DFT results

intermetallic Ac₂Cu (space group No. 139) by GGA-PBE → theoretical band-gap energy 0.00 eV
K5BiWO4 (space group R-3m) by G0W0 with spin-orbit coupling → theoretical band-gap energy 1.42 eV
yttrium monochloride (space group No. 166) by HSE → theoretical band-gap energy 0.00 eV
YCuTe₂ (yttrium copper telluride) (space group No. 186) by HSE → theoretical band-gap energy 1.27 eV [experiment: YCuTe2 (low-temperature trigonal, P-3m1): band gap 0.6 eV (ceramic)]